Q: What does r2SCAN give for orthorhombic PbZn3SSe3 (Pmm2) (on the lattice of PbCd3SSe3)?
A: The ⟨dNN⟩ is 2.601 Å and the mean Zn-site bond distance (CN = 4) is 2.609 Å.

Task: estimate the PBEsol result for NiAl (Imma).
Answer: mean density of states in a window of roughly ±0.2 eV centred on EF 0.246 states/eV per atom, avg. Fermi velocity vF 6.827 10⁵ m/s, polarization-averaged intraband plasma energy 5.450 eV and product of resistivity and electron mean free path, averaged over directions 12.75 10⁻¹⁶ Ω m²

Q: What does r2SCAN give for Ti6Cd2Cu (Fmmm)?
A: The V/N is 17.2 Å³ per atom.

Task: estimate the PBEsol result for In2Al2P3As (P-4m2) (+3% uniaxial strain along [110], other dimensions held).
Answer: lowest ω_opt(Γ) (< 0 if imaginary) 51.60 cm-1

Q: What does WC give for orthorhombic AuCa (Cmcm) (remark: doubtful)?
A: The avg. Fermi velocity vF is 5.185 10⁵ m/s.

Task: estimate the MACE-MPA-0 (machine-learned potential) result for tetragonal ordered In0.75Ga0.25Sb (I-42m).
Answer: incompressibility 43 GPa

Q: What does HSE06+D3(BJ) give for rhombohedral TeSe7O18 (R3) (remark: doubtful: it includes the strain energy of another functional's geometry)?
A: The Te4O9–Se4O9 mixing energy (R-3 endmembers as reference) is -42.76 meV/atom.

Q: What does PBEsol give for cubic ZrIrLiAl (F-43m)?
A: The formation energy from the elements is -0.72 eV per atom.

Task: estimate the PET-OMat-S (machine-learned potential) result for orthorhombic GaAl2Bi3 (Imm2).
Answer: formation energy from the elements 0.09 eV per atom

Q: What does PET-MAD-S 1.6 (machine-learned potential) give for monoclinic SrNb2O6 (C2/m)?
A: The isotropic shear modulus μ (Hill approximation) is 46.22 GPa, the isotropic Young's modulus in the Voigt–Reuss–Hill (VRH) scheme is 119.0 GPa, the Voigt-Reuss-Hill Poisson ratio ν_VRH is 0.287, the longitudinal acoustic velocity (polycrystalline average) is 5.772 km/s, the transverse acoustic velocity vT in polycrystalline form is 3.155 km/s and the elastic-constant Debye temperature TD is 427.8 K.

Q: What does r2SCAN give for rhombohedral CsNa2BiF6 (R3)?
A: The lowest ω_opt(Γ) (< 0 if imaginary) is 64.94 cm-1.

Task: estimate the B3LYP result for hexagonal BaAs (P-6m2) (on the lattice of BaSb).
Answer: theoretical energy gap 1.09 eV

Q: What does PBEsol+D3(BJ) give for tetragonal ordered AlP0.5As0.5 (P-4m2) (at 4 GPa)?
A: The theoretical smallest valence-to-conduction band gap at the same k-point is 1.202 eV.

Task: estimate the r2SCAN result for Al4PAs3 (P-4m2) (+3% biaxial strain in the (001) plane).
Answer: unit-cell parameter a 4.097 Å, unit-cell edge length c 10.91 Å, calculated density 3.298 g/cc, ⟨dNN⟩ 2.454 Å, minimum first-shell distance around As 2.473 Å and maximum distance from As to its first-shell neighbors 2.476 Å

Task: estimate the GFN1-xTB (tight binding) result for trigonal ordered Si0.5Sn0.5 (P3m1) (-1.2% biaxial strain in the (10-10) plane).
Answer: V/N 26.6 Å³ per atom

Task: estimate the r2SCAN result for monoclinic ordered In0.25Al0.75As0.75P0.25 (Pm) (remark: without LO-TO splitting).
Answer: highest Γ-point phonon frequency 403 cm-1

Task: estimate the r2SCAN result for AuCuIn2Te4 (I-42m) (on the lattice of AgCuIn2Te4).
Answer: lowest ω_opt(Γ) (< 0 if imaginary) 25.16 cm-1

Task: estimate the r2SCAN result for monoclinic Mg4BiAsN6 (Cm).
Answer: formation energy from the elements -0.41 eV per atom

Task: estimate the rMS-RPBEl result for tetragonal Y4Ru3Pd (P4/mmm).
Answer: V/N 20.1 Å³ per atom

Task: estimate the DD-r2SCANH result for trigonal ordered Ga0.5Al0.5Te0.5S0.5 (P3m1) (-2.4% biaxial strain in the (0001) plane).
Answer: theoretical energy gap 1.34 eV

Q: What does MS2 give for AlB2N2P (I-4m2) (+3% uniaxial strain along [001], other dimensions held)?
A: The ΔE vs. the undeformed cell is 10.35 meV/atom and the uniaxial stress (+ tensile, − compressive) is 12.10 GPa.

Q: What does r2SCAN+D3(BJ)-ATM give for hexagonal KGaO2 (P63/mmc)?
A: The static dielectric constant ε0 is 10.8.

As measured, unstrained Pt3Ag (Pm-3m) has a volume of 14.83 Å³/atom (diffraction).
Task: estimate the PBEsol result for L12 Pt3Ag (+2.4% biaxial strain in the (001) plane).
Answer: V/N 15.5 Å³ per atom

Q: What does PET-OMAD-S (machine-learned potential) give for cubic NaAg3TiSe4 (P-43m) (remark: without LO-TO splitting)?
A: The highest Γ-point phonon frequency is 303 cm-1.